Compound	Symmetry	System	Functional	Calculated smallest valence-to-conduction band gap at the same k-point [eV]	expt.
MgZnO2	R3m	(0001) biaxial strain, ε = +3%	GW (G0W0 from PBE)	3.083	MgZnO2 (alloy, P63mc): band gap 4.5 eV (film)
GePSe3	C2/m	-	HSE06@PBE	1.452	-
Zn4SSeTe2	Pm	at 1.5 GPa	PBE+D3+SOC	0.987	-
TiO2(B)	C2/m	-	HSEsol	4.473	TiO2 (anatase, I41/amd): smallest direct gap 3.5 eV